Na3Ca3GaP4 (P63mc): theory against experiment

### Volume
| source | value | notes |
|---|---|---|
| r2SCAN meta-GGA | 23.12 Å³/atom | calculated |
| measured | 23.31 Å³/atom | 200 K, diffraction |